Simulation summary

trigonal ordered Si₀.₂₅Ge₀.₇₅O₂ [P3] by PBE => atomic volume 18 Å^3/atom
monoclinic ordered W₀.₇₅Mo₀.₂₅ [P2₁/m] by PET-OMAD-S (machine-learned potential) => atomic volume 16 Å^3/atom
ilmenite-type MgGeO₃ [R3̄] by SevenNet-0 (machine-learned potential) => atomic volume 10 Å^3/atom; vs lab value: volume = 9.67 Å³/atom (diffraction)
cubic HfO₂ [Fm3̄m] by MACE-MPA-0 (machine-learned potential) => atomic volume 11 Å^3/atom; vs lab value: volume = 11.15 Å³/atom (diffraction)